Computed values

PBEsol run on WFe3Si2 [P4/mmm] (remark: without LO-TO splitting) finished: maximum zone-center phonon frequency (no LO-TO splitting) = 450 1/cm
r²SCAN run on Ba2SiO4 [Fddd] (remark: without LO-TO splitting) finished: maximum zone-center phonon frequency (no LO-TO splitting) = 875 1/cm [experiment: Ba2SiO4 (Pnma): highest zone-centre phonon 910 cm⁻¹ (powder, Raman)]
HSE12s run on ZrRh [Pnma], on the lattice of ZrAl finished: calculated Eg = 0.00 eV [experiment: unstrained ZrRh (phase not stated): band gap 0 eV (a metal, no gap)]
r²SCAN run on SrZnCdF6 [P312], +2% biaxial strain in the (0001) plane, other dimensions held finished: lowest zone-center optical phonon frequency (negative if imaginary) = 71.15 1/cm, average electronic part of the relative permittivity = 2.184, long-wavelength index of refraction (isotropic average) = 1.478, refractive index difference ne − no = -0.045